Calculated properties

CaCrMnP2 (space group I-4m2) (-1.5% biaxial strain in the (100) plane) was studied in HSE06, where its calculated bandgap equals 0.00 eV. Within HSE06, Y3Al4Ge2 (yttrium aluminum germanide) (space group No. 189) is found to have a calculated bandgap of 0.00 eV. Within SCAN, the Ti-Zr-Ga compound TiZr3Ga2 (space group No. 42) is found to have a calculated bandgap of 0.00 eV. platinum disulphide (space group No. 166) was studied in evGW0@r2SCAN, where its calculated bandgap equals 1.32 eV. When PtS2 (P-3m1) is measured, the band gap is 0.95 eV. Within rMGGAC, ZnGa2SiN4 (space group Pmm2) is found to have a calculated bandgap of 1.65 eV. Within PBE0+SOC, In7P2As3Sb2 (space group No. 160) (under uniaxial strain of -1.5% in the [1-100] direction) is found to have a calculated bandgap of 0.24 eV. Within r2SCAN+rVV10, the Ti-W-Ru compound TiW2Ru (space group No. 71) is found to have a calculated bandgap of 0.00 eV. Within r2SCAN, Ba3Sr3As2PBr3 (space group Cm) (+3.6% biaxial strain in the (010) plane, other dimensions held) is found to have a calculated bandgap of 1.74 eV. Within HSE06, copper chromium diselenide (space group No. 160) is found to have a calculated bandgap of 0.62 eV. Within rev-vdW-DF2, KNS3 (space group R3m) is found to have a calculated bandgap of 0.00 eV. Within HSE06, Ba2ScFeO6 (barium scandium iron oxide) (space group No. 225) (remark: not the ground state) is found to have a calculated bandgap of 1.79 eV. Ag2GeS3 (space group No. 9) (-0.5% (010) biaxial strain) was studied in HSE06, where its calculated bandgap equals 1.60 eV. Experimentally, Ag2GeS3 (Cmc21) has an optical gap of 2.04 eV (extrapolated as for an indirect gap, at an unstated temperature, by diffuse reflectance, on a polycrystalline sample).